Pt$_3$Au$_2$Cu in C2/m, No. 12 was studied in MACE-MPA-0 (machine-learned potential), where its lowest zone-center optical phonon frequency (negative if imaginary) equals 57.34 cm⁻¹.
HgZnS$_2$ in P6$_3$mc, No. 186 was studied in DFT-PBEsol, where its heat of formation equals -0.48 eV atom⁻¹.
ZrTaB$_2$ in R$\bar{3}$m, No. 166 was studied in DFT-PBE, where its heat of formation equals -0.56 eV atom⁻¹.
Within r2SCAN+D3(BJ), Hf2Sn2S3Te5 in Pm is found to have an average bond length from Te to its 3 closest atoms of 2.910 angstrom.
Within AM05, SnSi$_3$Ge$_4$ in P3m1, No. 156 is found to have an electronic DOS in a window of about ±0.4 eV centered on the Fermi energy of 0.064 states/eV per atom.
Within DFT-PBE, the (001) face of Pt in Fm$\bar{3}$m, No. 225 (17.9 Å thin film) is found to have a vacuum work function of 5.64 eV. Experimentally, Pt (Fm-3m) has a work function of 5.65 eV (photoelectric effect and contact potential difference).
Within DFT-PBE, the (001) surface of TiO2 in Pnma (18.1 Å film) is found to have a computed E$_g$ of 2.70 eV. Measurements on bulk TiO2 (phase not stated) find a band gap of 3.05 eV (above 800 K).
The (0001) surface of rhombohedral Bi in R-3m (7.8 Å film) was studied in WC (remark: doubtful), where its electronic DOS in a window of about ±0.2 eV centered on the Fermi energy equals 0.114 states/eV per atom.
Within PBE+D3(BJ), a two-dimensional crystal of WMoS$_2$Te$_2$ in Cm, No. 8 (number of layers: 1) is found to have a mean distance to the closest neighbouring atom of 2.513 angstrom, a thickness excluding van der Waals radii of 3.402 angstrom, a unit-cell parameter a of 3.323 angstrom and a unit-cell parameter b of 5.759 angstrom.
Within HSE06@PBE, the (10$\bar{1}$0) face of hexagonal CdS (10.7 Å thin film) is found to have a computed E$_g$ of 2.32 eV. When bulk CdS (greenockite, P63mc) is measured, the band gap is 2.4 eV.
Within PET-MAD-S 1.6 (machine-learned potential), the (11$\bar{2}$0) face of PbCdSnTe$_3$ in P3m1, No. 156 (6.6 Å thin film) (remark: doubtful: the cell's symmetry or starting geometry may have kept it from a lower structure) is found to have an E$_{surf}$ of 0.36 J m⁻².
Cd$_3$Se$_2$S in Cmc2$_1$, No. 36 was studied in DFT (r2SCAN), where its unit-cell parameter a equals 12.86 angstrom, its unit-cell parameter b equals 7.417 angstrom, its lattice parameter c equals 6.978 angstrom, its crystal density equals 5.264 g cm⁻³, its mean distance to the closest neighbouring atom equals 2.585 angstrom and its average bond length from Cd to its 4 closest atoms equals 2.622 angstrom.